First-principles data

* Cd$_{2}$HgS$_{3}$ [#44]: GW (G0W0 from HSE06) theoretical minimum direct band gap 1.697 eV
* Pb5GeO8 [P-1], on the lattice of SnPb5O8: r²SCAN+rVV10 theoretical minimum direct band gap 2.662 eV
* Se$_{2}$Sn [#166]: HSE03 theoretical minimum direct band gap 1.265 eV; vs experiment: Se2Sn (P-3m1): smallest direct gap 1.62 eV (optical measurement)
* Ga$_{5}$In$_{2}$P$_{6}$Sb [#160], +2.25% biaxial strain in the (0001) plane, other dimensions held: hybrid DFT (HSE06) theoretical minimum direct band gap 0.596 eV, E$_{strain}$ 12.10 meV atom⁻¹, avg. in-plane stress (+ = tension) 3.698 GPa
* PtSSe$_{3}$Zr [#6]: BEEF-vdW theoretical minimum direct band gap 0.538 eV
* InAl5P2As4 [P3m1]: PBEsol+SOC theoretical minimum direct band gap 1.018 eV
* Al$_{2}$As$_{3}$Ga$_{4}$Sb$_{3}$ [#156], -1.5% biaxial strain in the (0001) plane: hybrid DFT (HSE06) theoretical minimum direct band gap 0.464 eV
* H$_{3}$O$_{4}$P [#8]: HSE06+D3 (remark: doubtful: it relaxed to a cell whose proportions differ from the given one's by over 8%) theoretical minimum direct band gap 8.211 eV, harmonic mean of the directional hole effective masses 4.386 mₑ
* ordered Ga$_{0.375}$Al$_{0.625}$As [#8], +2.25% uniaxial strain along [001]: TASK theoretical minimum direct band gap 1.935 eV
* C10H7Sb3 [P-1]: vdW-DF3-opt1 theoretical minimum direct band gap 0.746 eV
* Ba$_{2}$O$_{7}$Sn$_{2}$Sr [#139], at 5 GPa: BLYP+D3 theoretical minimum direct band gap 2.715 eV
* Li3VO4 [P2/c], -1% uniaxial strain along [010]: DFT (r2SCAN) theoretical minimum direct band gap 2.611 eV; vs experiment: unstrained Li3VO4 (Pmn21): optical gap 3.87 eV (single crystal, UV-visible transmission edge)
* ordered KBr$_{0.8}$I$_{0.2}$ [#12]: hybrid DFT (HSE06) theoretical minimum direct band gap 4.964 eV
* Ba$_{3}$Br$_{2}$Si [#71]: hybrid DFT (HSE06) theoretical minimum direct band gap 0.360 eV
* Sn5SSe3Te [I4mm]: GAM theoretical minimum direct band gap 0.595 eV
* M-carbon (C): DFT-LDA theoretical minimum direct band gap 4.421 eV; vs experiment: C (diamond, Fd-3m): smallest direct gap 7.4 eV (300 K)
* C$_{20}$H$_{28}$Se$_{4}$ [#2], on the lattice of C20H28S4: DD-PBE0 theoretical minimum direct band gap 2.920 eV
* Pt$_{5}$SSe$_{8}$Te [#156], +2% biaxial strain in the (0001) plane, other dimensions held: MN12-SX (remark: doubtful) theoretical minimum direct band gap 0.873 eV
* Cl$_{3}$HSi [#173], at 2 GPa: DFT-LDA theoretical minimum direct band gap 5.859 eV
* Ag3P11 [Cm], at 3 GPa: revTPSS theoretical minimum direct band gap 1.166 eV
* AlGaO$_{3}$ [#15]: DD-r²SCANH theoretical minimum direct band gap 6.518 eV; vs experiment: AlGaO3 (alloy, R-3c): band gap 6.45 eV (film, XPS energy-loss onset)
* GeN$_{8}$Si$_{4}$Sn [#6], +1% uniaxial strain along [100], other dimensions held: HSE06@PBE theoretical minimum direct band gap 4.268 eV
* KGeP [R3m]: hybrid DFT (HSE06) theoretical minimum direct band gap 1.745 eV, harmonic mean of the directional hole effective masses 0.394 mₑ
* BrCl$_{3}$MoO [#1]: hybrid DFT (HSE06) theoretical minimum direct band gap 1.730 eV
* IO$_{6}$PtRb [#149], on the lattice of KPtO6I: DFT (PBEsol) theoretical minimum direct band gap 2.076 eV
* GeNiO$_{2}$ [#1], at 6 GPa: TASK theoretical minimum direct band gap 0.272 eV
* AlCdInS$_{2}$Te$_{2}$ [#5]: WC theoretical minimum direct band gap 1.064 eV
* TeSe3O [P1]: DFT (PBEsol) theoretical minimum direct band gap 1.207 eV
* Mo2SSeTe2 [R3m]: HSE06+D3(BJ) theoretical minimum direct band gap 1.324 eV
* RbSc5Te8 [C2/m], -1% uniaxial strain along [100]: DFT (r2SCAN) theoretical minimum direct band gap 0.841 eV
* MgO$_{2}$Sn [#74], on the lattice of CdSnO2: r²SCAN+D3(BJ) theoretical minimum direct band gap 2.242 eV
* Br$_{6}$KLaLi$_{2}$ [#146]: DFT (PBEsol) theoretical minimum direct band gap 3.896 eV